DFT (PBE) predicts that KZnLaH6 (P3m1) has a hole mass (harmonic mean over directions) of 0.363 m_e.
HSE06@PBE predicts that bismuth(III) iodide (BiI3) (P-3, No. 147) (+3.6% biaxial strain in the (0001) plane, other dimensions held) has a theoretical smallest direct gap of 3.064 eV. In experiments on unstrained BiI3 (R-3), the smallest direct gap is 1.96 eV (single crystal, spectroscopic ellipsometry).